Computed values

At the r2SCAN level, RhCuZn3 (Cmcm, No. 63) shows a cell volume per atom of 13.2 Å^3/atom.
When BaF2 (Fm-3m) is measured, the volume is 19.86 Å³/atom (diffraction). According to r2SCAN, cubic BaF2 (Fm-3m) has a cell volume per atom of 19.8 Å^3/atom.
In experiments on LiFeP2O7 (P21), the volume is 11.60 Å³/atom (diffraction). According to r2SCAN+U, LiFeP2O7 (C2, No. 5) has a cell volume per atom of 10.6 Å^3/atom.
Measurements on FeBO3 (R-3c) find a volume of 8.95 Å³/atom (diffraction). According to r2SCAN+U, FeBO3 (P21/c, No. 14) has a cell volume per atom of 10.9 Å^3/atom.
In experiments on YV2Al20 (Fd-3m), the volume is 16.70 Å³/atom (diffraction). According to r2SCAN, YV2Al20 (Fd-3m, No. 227) has a cell volume per atom of 16.2 Å^3/atom.
According to r2SCAN, Ba2Pt8Ge (Amm2, No. 38) has a cell volume per atom of 19.8 Å^3/atom.
According to r2SCAN, CaTmCuSe2S (Cmcm, No. 63) has a cell volume per atom of 21.6 Å^3/atom.
At the r2SCAN level, Cd2RhO4 (Pbam) shows a cell volume per atom of 12.0 Å^3/atom.